Computed values

- HfN$_{3}$Ta (Pnma, no. 62), (101) surface: r²SCAN surface energy 0.85 J/m2
- ordered Rb$_{0.5}$Li$_{0.5}$BaHgSeSF (C2/m, no. 12), (041) surface: r²SCAN+rVV10 (remark: perhaps lowered by a distortion) surface energy 0.49 J/m2
- MgNiPr$_{4}$ (F$\bar{4}$3m, no. 216): r²SCAN shear modulus 18 GPa, Young's modulus 48 GPa
- ordered Mg$_{0.5}$Zn$_{0.5}$Pt (I4/mmm, no. 139): r²SCAN bulk modulus 165 GPa
- Ag2W2O7 (Fd-3m), (210) surface: r²SCAN surface energy 0.95 J/m2
- BeCdSe$_{2}$ (P4$_{1}$2$_{1}$2, no. 92): r²SCAN+rVV10 net moment 0.00 μB/atom
- IrP$_{3}$Si (Pc, no. 7): r²SCAN density 6.52 g/cm³, energy above competing phases 73 meV/atom, cohesive energy 4.96 eV/atom
- Mg10Cu9Si2 (Fmm2), (001) surface: r²SCAN surface energy 0.77 J/m2
- Ba$_{3}$LaSb$_{4}$Zr$_{4}$ (P4/nmm, no. 129): r²SCAN energy of formation -0.86 eV/atom
- NaPb3SnV3O12 (P-3), (11-20) surface: r²SCAN surface energy 0.34 J/m2
- Hf$_{4}$InN$_{3}$ (P6$_{3}$/mmc, no. 194): r²SCAN density 12.79 g/cm³, energy above competing phases 6 meV/atom, cohesive energy 6.80 eV/atom, states at Fermi level 0.22 per eV per atom
- AsBa$_{2}$GaO$_{3}$Zn (P2$_{1}$/c, no. 14): r²SCAN energy of formation -2.06 eV/atom
- Ir$_{4}$Si$_{4}$Th$_{3}$ (Immm, no. 71): r²SCAN net moment 0.00 μB/atom
- Ni4B3 (Pnma): PBEsol volume 8.2 Å³/atom; vs experiment: volume 8.36 Å³/atom (diffraction)
- Li$_{2}$Ni$_{31}$O$_{32}$ (Cmmm, no. 65): r²SCAN+U largest atomic moment 1.67 μB, magnetisation 0.04 T, lead of parallel spins over the best other order -104 meV per magnetic atom
- MgTi3C2N2 (R-3m): r²SCAN density 4.59 g/cm³, energy above competing phases 22 meV/atom, cohesive energy 6.33 eV/atom, states at Fermi level 0.07 per eV per atom